Hf$_{2}$ZrSe$_{4}$Te$_{2}$ in P-3m1, trigonal | r²SCAN+D3(BJ) | cell length a 3.830 Å | c-axis lattice parameter 19.20 Å | mass per unit volume 6.942 g cm⁻³ | average nearest-neighbor distance 2.719 Å | min. Se–1NN distance 2.654 Å | distance from selenium to the furthest atom in its first coordination sphere 2.700 Å
Ca$_{2}$LaInS$_{4}$ in P2/m, monoclinic, biaxial ε$_{∥}$ = +1.2%, (001) plane | r²SCAN | cell length a 7.217 Å | b lattice parameter 4.209 Å | c-axis lattice parameter 7.208 Å | mass per unit volume 3.700 g cm⁻³ | average nearest-neighbor distance 2.883 Å | min. In–1NN distance 3.040 Å
CuSnSb$_{2}$ in I-42d, tetragonal, at a pressure of 4.5 GPa | r²SCAN | cell length a 6.048 Å | c-axis lattice parameter 12.04 Å | mass per unit volume 6.423 g cm⁻³ | average nearest-neighbor distance 2.544 Å | min. Sb–1NN distance 2.463 Å | distance from antimony to the furthest atom in its first coordination sphere 2.463 Å
NbW in Amm2, orthorhombic, [001] axis strained uniaxially by +1.6% | r²SCAN | cell length a 3.207 Å | b lattice parameter 4.526 Å | c-axis lattice parameter 13.96 Å | mass per unit volume 13.61 g cm⁻³ | average nearest-neighbor distance 2.767 Å | min. Nb–1NN distance 2.773 Å
cadmium(II) sulfide (CdS) in R3m, rhombohedral, at a pressure of 4.5 GPa | HSE06 | cell length a 4.077 Å | c-axis lattice parameter 29.86 Å | mass per unit volume 5.023 g cm⁻³ | average nearest-neighbor distance 2.493 Å | min. S–1NN distance 2.492 Å | distance from sulfur to the furthest atom in its first coordination sphere 2.497 Å; vs measured: CdS (P63mc) at ambient pressure: density 4.87 g/cm³
NiSiP2 in P-4m2, +0.5% biaxial strain in the (001) plane | r²SCAN | cell length a 3.489 Å | c-axis lattice parameter 5.491 Å | mass per unit volume 3.695 g cm⁻³ | average nearest-neighbor distance 2.206 Å | min. Ni–1NN distance 2.192 Å | distance from nickel to the furthest atom in its first coordination sphere 2.192 Å
Sn$_{3}$SSe$_{3}$Te$_{2}$ in P3m1, trigonal, P3m1-ordered, unlike-pair fraction 25% | r²SCAN+D3(BJ) | cell length a 3.885 Å | c-axis lattice parameter 19.10 Å | mass per unit volume 5.855 g cm⁻³ | average nearest-neighbor distance 2.751 Å
HfNbSnS$_{6}$ in R3, rhombohedral | rVV10 | cell length a 6.419 Å | c-axis lattice parameter 17.30 Å | mass per unit volume 4.701 g cm⁻³ | average nearest-neighbor distance 2.492 Å
Y$_{3}$Pd$_{3}$Zn$_{2}$Cd in Amm2, orthorhombic | r²SCAN | cell length a 3.884 Å | b lattice parameter 12.67 Å | c-axis lattice parameter 7.402 Å | mass per unit volume 7.558 g cm⁻³ | average nearest-neighbor distance 2.758 Å
C$_{10}$H$_{6}$Ga$_{2}$F$_{4}$N$_{4}$ in C2/m, monoclinic | r²SCAN+D3(BJ) | cell length a 10.60 Å | b lattice parameter 9.319 Å | c-axis lattice parameter 6.217 Å | mass per unit volume 2.167 g cm⁻³ | average nearest-neighbor distance 1.308 Å | conventional unit cell angle β 97.03 °
Hg$_{3}$S$_{2}$Se in P6$_{3}$mc, hexagonal, biaxial ε$_{∥}$ = +3%, (0001) plane | r²SCAN | cell length a 4.385 Å | c-axis lattice parameter 20.36 Å | mass per unit volume 7.298 g cm⁻³ | average nearest-neighbor distance 2.618 Å | min. S–1NN distance 2.598 Å | distance from sulfur to the furthest atom in its first coordination sphere 2.626 Å
Hf$_{2}$TaSe$_{6}$ in R-3, rhombohedral, biaxial ε$_{∥}$ = -1.6%, (0001) plane | r²SCAN+D3(BJ) | cell length a 6.217 Å | c-axis lattice parameter 18.77 Å | mass per unit volume 8.024 g cm⁻³ | average nearest-neighbor distance 2.606 Å | min. Se–1NN distance 2.596 Å | distance from selenium to the furthest atom in its first coordination sphere 2.641 Å
Hf$_{2}$CS MAX phase, biaxial ε$_{∥}$ = -3%, (0001) plane | r²SCAN | cell length a 3.272 Å | c-axis lattice parameter 12.23 Å | mass per unit volume 11.74 g cm⁻³ | average nearest-neighbor distance 2.348 Å | min. C–1NN distance 2.254 Å | distance from carbon to the furthest atom in its first coordination sphere 2.254 Å; vs measured: unstrained Hf2CS (MAX phase, P63/mmc): a = 3.36, c = 11.99 Å
Cu$_{2}$SnTe$_{3}$ in Imm2, orthorhombic, at a pressure of 2 GPa | r²SCAN | cell length a 4.311 Å | b lattice parameter 12.84 Å | c-axis lattice parameter 6.006 Å | mass per unit volume 6.282 g cm⁻³ | average nearest-neighbor distance 2.578 Å | min. Cu–1NN distance 2.538 Å; vs measured: Cu2SnTe3 (Imm2): a = 4.274, b = 12.833 Å (powder XRD, on the paper's own axes); Cu2SnTe3 (cubic, F-43m) at ambient pressure: density 6.29 g/cm³ (X-ray density from lattice parameters)
Hf$_{2}$WS$_{2}$Se$_{4}$ in P3m1, trigonal, [1-100] axis strained uniaxially by +1.2% | rev-vdW-DF2 | cell length a 3.504 Å | c-axis lattice parameter 19.74 Å | mass per unit volume 7.348 g cm⁻³ | average nearest-neighbor distance 2.598 Å | min. W–1NN distance 2.493 Å | distance from tungsten to the furthest atom in its first coordination sphere 2.511 Å
HgCoC$_{4}$N$_{4}$Se$_{4}$ in I-4, tetragonal | HSE06 | cell length a 11.34 Å | c-axis lattice parameter 5.370 Å | mass per unit volume 3.268 g cm⁻³ | average nearest-neighbor distance 1.507 Å | min. C–1NN distance 1.158 Å | distance from carbon to the furthest atom in its first coordination sphere 1.158 Å; vs measured: a = 11.281 Å (X-ray diffraction)
TiBiO$_{3}$ in Pm-3m, cubic | r²SCAN | cell length a 3.938 Å | mass per unit volume 8.287 g cm⁻³ | average nearest-neighbor distance 2.132 Å
In4Al2P5As in P3m1, -0.8% biaxial strain in the (0001) plane | HSE06 | cell length a 4.057 Å | c-axis lattice parameter 20.19 Å | mass per unit volume 4.287 g cm⁻³ | average nearest-neighbor distance 2.467 Å | min. In–1NN distance 2.516 Å | distance from indium to the furthest atom in its first coordination sphere 2.561 Å
α-NaHg | PBEsol | cell length a 7.154 Å | b lattice parameter 10.72 Å | c-axis lattice parameter 5.142 Å | mass per unit volume 7.532 g cm⁻³ | average nearest-neighbor distance 3.058 Å | min. Na–1NN distance 3.093 Å; vs measured: a = 7.19, b = 10.79, c = 5.21 Å (diffraction, on the paper's own axes)
Sc2Si4O11 in P-1, -1.6% uniaxial strain along [100] | r²SCAN+D3(BJ) | cell length a 5.204 Å | b lattice parameter 5.301 Å | c-axis lattice parameter 9.851 Å | mass per unit volume 2.606 g cm⁻³ | average nearest-neighbor distance 1.662 Å | min. Sc–1NN distance 1.815 Å
PtNi in R-3m, rhombohedral, FM ordering | PBEsol | cell length a 2.676 Å | c-axis lattice parameter 12.57 Å | mass per unit volume 16.21 g cm⁻³ | average nearest-neighbor distance 2.603 Å
Dy2BiO2 in I4/mmm | PBEsol | cell length a 3.839 Å | c-axis lattice parameter 13.42 Å | mass per unit volume 9.498 g cm⁻³ | average nearest-neighbor distance 2.475 Å | min. Dy–1NN distance 2.211 Å | distance from dysprosium to the furthest atom in its first coordination sphere 2.211 Å; vs measured: a = 3.882, c = 13.27 Å (ThCr2Si2 type, polycrystal, nominal O amount 1.4, powder XRD Rietveld)
CoNiCuAl$_{2}$ in P3m1, trigonal, at a pressure of 9 GPa | r²SCAN | cell length a 3.853 Å | c-axis lattice parameter 4.773 Å | mass per unit volume 6.362 g cm⁻³ | average nearest-neighbor distance 2.334 Å | min. Cu–1NN distance 2.367 Å | distance from copper to the furthest atom in its first coordination sphere 2.739 Å
Fe$_{3}$Co in Immm, orthorhombic, biaxial ε$_{∥}$ = +3%, (010) plane | r²SCAN | cell length a 2.917 Å | b lattice parameter 3.930 Å | c-axis lattice parameter 8.329 Å | mass per unit volume 7.877 g cm⁻³ | average nearest-neighbor distance 2.448 Å | min. Fe–1NN distance 2.447 Å
Co$_{2}$PdSiO$_{4}$ in Fmm2, orthorhombic, biaxial ε$_{∥}$ = -3%, (001) plane | r²SCAN | cell length a 6.407 Å | b lattice parameter 6.439 Å | c-axis lattice parameter 8.921 Å | mass per unit volume 5.710 g cm⁻³ | average nearest-neighbor distance 1.780 Å | min. O–1NN distance 1.629 Å
In$_{3}$Ga$_{2}$AlP$_{6}$ in Pm, monoclinic, at a pressure of 6 GPa | r²SCAN | cell length a 5.562 Å | b lattice parameter 3.915 Å | c-axis lattice parameter 11.79 Å | mass per unit volume 4.506 g cm⁻³ | average nearest-neighbor distance 2.357 Å | min. In–1NN distance 2.472 Å
TaSe$_{5}$ in Cmcm, orthorhombic, biaxial ε$_{∥}$ = +1%, (100) plane | r²SCAN+D3(BJ) | cell length a 3.503 Å | b lattice parameter 13.58 Å | c-axis lattice parameter 12.67 Å | mass per unit volume 6.345 g cm⁻³ | average nearest-neighbor distance 2.521 Å | min. Ta–1NN distance 2.601 Å
Rb$_{2}$GeBr$_{2}$I$_{2}$ in I4/mmm, tetragonal | r²SCAN | cell length a 5.493 Å | c-axis lattice parameter 18.37 Å | mass per unit volume 3.938 g cm⁻³ | average nearest-neighbor distance 3.091 Å
Sr3SnF2 in Cmcm, at 1 GPa | r²SCAN | cell length a 9.502 Å | b lattice parameter 12.38 Å | c-axis lattice parameter 5.517 Å | mass per unit volume 4.293 g cm⁻³ | average nearest-neighbor distance 2.609 Å | average Sr-site bond length (first coordination sphere) 2.435 Å
Ni$_{5}$SnAs$_{2}$ in Immm, orthorhombic | r²SCAN | cell length a 3.702 Å | b lattice parameter 5.187 Å | c-axis lattice parameter 11.18 Å | mass per unit volume 8.699 g cm⁻³ | average nearest-neighbor distance 2.357 Å
Nb3VAs4Te4 in C2, at 8 GPa | r²SCAN | cell length a 6.345 Å | b lattice parameter 12.62 Å | c-axis lattice parameter 6.348 Å | mass per unit volume 8.050 g cm⁻³ | average nearest-neighbor distance 2.691 Å | min. V–1NN distance 2.689 Å
Mg$_{4}$ZnSSe$_{4}$ in P1, triclinic, [001] axis strained uniaxially by -2% | HSE06 | cell length a 5.875 Å | b lattice parameter 7.179 Å | c-axis lattice parameter 7.008 Å | mass per unit volume 3.435 g cm⁻³ | average nearest-neighbor distance 2.464 Å | min. S–1NN distance 2.372 Å